First-principles data

[DFT-PBE] B11 TiCu: ΔEf = -0.15 eV per atom; vs experiment: formation enthalpy = -19.2 kJ/mol (powder, high-temperature calorimetry)
[DFT (r2SCAN)] CaNi2Zn3 in P6/mmm, No. 191: volume = 15.4 Å3/atom
[r²SCAN+rVV10] Au3In2 in P-3m1, No. 164: volume = 20.8 Å3/atom
[DFT (r2SCAN)] Pb2ZnSi2O7 in P-42_1m, No. 113: electron effective mass for density of states calculations = 0.39 mₑ, lightest principal electron mass = 0.37 mₑ, heaviest principal electron mass = 0.41 mₑ, interband spacing to the next-higher band at the electron band edge = 1.53 eV, hole density-of-states effective mass = 5.24 mₑ, minimum eigenvalue of the hole effective-mass tensor = 2.85 mₑ
[our DFT code (PBEsol)] Si: silicon with 1 C and 4 O added, structure 916df4: energy relative to the starting structure = -0.61 eV
[DFT (r2SCAN)] KTlSiF6 in F-43m, No. 216: computed band gap = 6.39 eV
[DFT (r2SCAN)] NaYTiO4 in Pbcm: ΔEf = -3.26 eV per atom
[r²SCAN+rVV10] LiRhO2 in P-3m1, No. 164: magnetization M = 0.00 μB per atom
[DFT (r2SCAN)] L12 zirconium trialuminide: volume = 17.0 Å3/atom; vs experiment: ZrAl3 (I4/mmm): volume = 17.34 Å³/atom (diffraction)
[DFT (r2SCAN)] Ca3InP3 in Pnma, No. 62: magnetization M = 0.00 μB per atom
[r²SCAN+rVV10] Cs2TeS3 in Pnma, No. 62: mass per unit volume = 3.32 g/cm3, decomposition energy ΔEd (compound minus competing phases) = 44 meV/atom, cohesive energy (E_coh) = 3.07 eV per atom
[hybrid DFT (HSE06)] Ba2SrBr6 in Immm, No. 71: computed smallest valence-to-conduction band separation at the same k-point = 5.73 eV
[VASP (PBE)] ⅔ H + ⅓ Sb on Ge(111) at +0.5% strain (remark: counted from the hydrogen-terminated face): change in surface stress = -0.169 N/m
[DFT-PBE] H3C–Si–O–Si(O)–NH2 dimers: strain plus steric repulsion energy = 0.64 eV per dimer, IE = 3.86 eV
[our DFT code (PBE, five facets)] TiN (B1) system at a degree of N richness of 0.6: percentage of {100} facets = 100 %, average WF = 2.87 eV, spread of the work function Φ = 0 meV, mean value of the surface stress = 4.32 N/m
[hybrid DFT (HSE06)] monoclinic wolframite scandium niobate: computed band gap = 5.13 eV; vs experiment: band gap = 4.8 eV (monoclinic wolframite-type, powder, UV-vis diffuse reflectance)